Benchmark for C16H8Cl2N6NiO4 (P-1)

Volume. Calculations give 10.07 Å³/atom with r²SCAN+rVV10. In the lab it is 10.66 Å³/atom (298 K, diffraction).